First-principles data

We ran hybrid DFT (HSE06) on an isolated sheet of ZrTe2I2 (on the lattice of ThTe2I2) and found that its calculated bandgap energy is 1.61 eV.
We ran PBE+U on Hf2FeAgF11 (C2/m) and found that its lattice parameter a is 9.382 Å, its b-axis length is 6.993 Å, its lattice constant c is 7.781 Å and its lattice parameter β (conventional cell) is 115.6 degrees.
When NbTi2Zr4N7 (R-3m) is calculated with MACE-MPA-0 (machine-learned potential), the E_form is -1.62 eV per atom.
We ran HSE06@PBE on In2Si2O7 (C2/m) (at 3 GPa) and found that its calculated min. direct gap is 4.841 eV.
We ran DFT (r2SCAN) on InBSb2 (Cm) (remark: doubtful) and found that its Fermi-surface average of vF is 6.828 10⁵ m/s.
We ran DFT-PBE on a sheet of InBiPBr and found that its in-plane ⟨Y2D⟩ is 38.26 N/m.
We ran GFN1-xTB (tight binding) on SiGe (P-6m2) (remark: without LO-TO splitting) and found that its maximum zone-center phonon frequency (no LO-TO splitting) is 435 1/cm. In the lab, Si0.5Ge0.5 (diamond-type random alloy, Fd-3m) shows a highest zone-centre phonon of 490 cm⁻¹ (film, 300 K, Raman scattering).
We ran DFT-PBEsol on Cd2SiO4 (Pbam) and found that its mass per unit volume is 6.931 g/cm3, its mean NN distance is 1.940 Å, its lattice parameter a is 5.421 Å, its b-axis length is 9.632 Å, its lattice constant c is 2.908 Å and its average Cd-site bond length (5 nearest neighbors) is 2.288 Å.
When FePt2Ni9 (Cmmm) is calculated with PET-OMat-S (machine-learned potential), the volume is 11.8 Å3/atom.
When Al3RuTi2 (I-4m2) (-1.2% biaxial strain in the (001) plane) is calculated with PET-OMat-S (machine-learned potential), the volume is 15.5 Å3/atom.
When Pb2TiBeSr (P4/nmm) (+0.75% biaxial strain in the (001) plane) is calculated with PET-OMat-S (machine-learned potential), the ΔE vs. the undeformed cell is 0.775 meV/atom and the mean in-plane normal stress in the tension-positive convention is 0.643 GPa.
We ran DFT (LDA) on GeSb2S4 (R-3m) (remark: doubtful: it includes the strain energy of another functional's geometry) and found that its E_form is -0.14 eV per atom.
We ran LAK on TiZrPb2O6 (Pmm2) (remark: doubtful: it includes the strain energy of another functional's geometry) and found that its E_form is -2.75 eV per atom.
When Cu2Ir (I4/mmm) (-0.5% biaxial strain in the (110) plane) is calculated with DFT-PBEsol (remark: doubtful), the mean in-plane normal stress in the tension-positive convention is -1.386 GPa.
When Sn2ZrGeO8 (Cmm2) is calculated with HSE06@PBE, the calculated bandgap energy is 3.65 eV.
We ran DFT (r2SCAN) on marcasite-type RuAs2 (-1.5% uniaxial strain along [010]) and found that its calculated bandgap energy is 0.57 eV. In the lab, unstrained RuAs2 (Pnnm) shows a band gap of 0.8 eV.